According to HSE06, LaRu2Cu2C (space group P4/mmm) has an atomic volume of 15.2 Å³ per atom.

At the PET-OMAD-S (machine-learned potential) level, YCu<sub>3</sub>As<sub>2</sub> (space group P-3m1) shows an atomic volume of 15.7 Å³ per atom.

At the GFN1-xTB (tight binding) level, TaSi<sub>4</sub>C<sub>3</sub>Ge<sub>2</sub> (space group Cm) (remark: doubtful: it relaxed to a cell whose proportions differ from the given one's by over 8%) shows an atomic volume of 14.7 Å³ per atom.

According to GGA-PBEsol, WAs<sub>2</sub> (space group C2/m) ((001) plane strained biaxially by -0.5%) has an atomic volume of 16.6 Å³ per atom.

According to PBEsol+U, MnTiF<sub>6</sub> (space group Fm-3m) has an atomic volume of 15.5 Å³ per atom.

According to r²SCAN, SrCaN2H (space group P-1) has an atomic volume of 16.2 Å³ per atom.

According to HSE06, ordered Mg<sub>0.75</sub>Zn<sub>0.25</sub>Te (space group R-3m) has an atomic volume of 25.4 Å³ per atom.

At the HSE06 level, NbRhNi (space group P6<sub>3</sub>/mmc) shows an atomic volume of 13.7 Å³ per atom.

At the vdW-DF3-opt1 level, Mg2Cd3ZnS6 (space group P-4m2) shows an atomic volume of 23.1 Å³ per atom.

According to r2SCAN+D3(BJ), TiSnPt<sub>3</sub>Se<sub>10</sub> (space group P3m1) (at a pressure of 1.5 GPa) has an atomic volume of 21.4 Å³ per atom.

According to SevenNet-0 (machine-learned potential), YScF<sub>6</sub> (space group Fm-3m) has an atomic volume of 19.0 Å³ per atom.

At the GGA-PBEsol level, LiAgIn<sub>2</sub>S<sub>4</sub> (space group I-4) shows an atomic volume of 23.1 Å³ per atom.

At the optB88-vdW level, HfSi (space group Cmcm) shows an atomic volume of 17.2 Å³ per atom. Measurements on HfSi (Pnma) find a volume of 16.97 Å³/atom (diffraction).

According to GGA-PBEsol, LaPtPdIn (space group R3m) has an atomic volume of 21.6 Å³ per atom.

According to r2SCAN+rVV10, ordered BeTe<sub>0.25</sub>S<sub>0.75</sub> (space group Pm) has an atomic volume of 18.0 Å³ per atom.

At the MACE-MPA-0 (machine-learned potential) level, alpha-Ta2C (space group P-3m1) shows an atomic volume of 13.8 Å³ per atom. When Ta2C (P-3m1) is measured, the volume is 13.77 Å³/atom (293 K, diffraction).